Calculated properties

| Formula | Space group | System | Theory | Result | experiment |
|---|---|---|---|---|---|
| MgNiO3 | P-31c | - | r2SCAN+rVV10 | calculated bandgap energy 1.39 eV | - |
| K31Ga11Te12 | P3 | neutral Te vacancy, Te-rich | r2SCAN | energy of formation 3.97 eV | - |
| hexagonal Co5Si | P63/mmc | - | r2SCAN | crystal density 8.43 g/cc; energy above the convex hull of competing phases 75 meV atom⁻¹; cohesive energy (E_coh) 4.80 eV/atom; electronic density of states at the Fermi level N(EF) 0.78 per eV per atom | - |
| tetragonal BaMgPd | P4/nmm | - | r2SCAN | crystal density 5.21 g/cc; cohesive energy (E_coh) 3.11 eV/atom; electronic density of states at the Fermi level N(EF) 0.30 per eV per atom | - |
| KBa2Cr4P4 | I4mm | - | r2SCAN+rVV10 | volume per atom 24.4 Å3/atom | - |
| tetragonal InPS4 | I-4 | - | HSE06 | volume per atom 25.4 Å3/atom | volume 23.87 Å³/atom (diffraction) |
| monoclinic (NH4)2NaAgZn4F12 | Pm | - | r2SCAN | E_form -1.81 eV/atom | - |
| TiV2MoO10 | P21 | - | r2SCAN+U | E_form -2.40 eV/atom | - |
| rhombohedral Zr2FeAl3 | R-3m | - | r2SCAN | maximum atomic magnetic moment μ_max 2.60 μ_B; magnetization 0.19 T; absolute DOS spin polarization at EF 23 %; ferromagnetic stabilization energy relative to the lowest competing magnetic order 26 meV per magnetic atom | - |
| Zr2AuN | Cmcm | (150) surface | r2SCAN | electron work function 3.45 eV | - |
| Li4GeTeSe3 | Pmn21 | - | r2SCAN+rVV10 | shear modulus μ 13 GPa; modulus of elasticity in tension 32 GPa | - |
| tetragonal Ba2SrTi2O7 | I4/mmm | - | r2SCAN | calculated bandgap energy 2.35 eV | - |